Computed values

## orthorhombic La₂FeAs₄ (Fmm2, orthorhombic)
r2SCAN meta-GGA results
density: 6.30 g/cm^3
E_hull (compound itself excluded from the hull): 107 meV atom⁻¹
cohesive energy per atom: 4.43 eV atom⁻¹
D(EF): 0.29 per eV per atom

## monoclinic ordered Na₀.₅Li₀.₅BeN (P2/c, monoclinic)
r²SCAN+rVV10 results
formation energy: -0.2 eV atom⁻¹

## monoclinic Na₂ZnGeO₄ (Pc, monoclinic), spin-paired calculation
r2SCAN meta-GGA results
atomic volume: 13 Å³/atom
experiment: Na2ZnGeO4 (Pc): volume = 13.26 Å³/atom (diffraction)

## monoclinic WICl₂ (C2, monoclinic)
r²SCAN+U+rVV10 results
atomic volume: 27 Å³/atom

## Li15Al2Si3 (R3m)
DFT (PBE) results
atomic volume: 15 Å³/atom

## NbO2 (I41/a)
r2SCAN meta-GGA results
formation energy: -2.8 eV atom⁻¹
experiment: NbO2 (deformed rutile, I41/a): formation enthalpy = -190.4 kcal/mol (298.15 K, third-law analysis of data at 1673-1823 K, H2 reduction equilibrium)

## hexagonal LuNi₃Si₂ (P6/mmm, hexagonal)
DFT (PBE) results
atomic volume: 14 Å³/atom

## orthorhombic CsAuO₂ (Cmcm, orthorhombic)
r2SCAN meta-GGA results
r2SCAN-calculated ε_inf: 3.46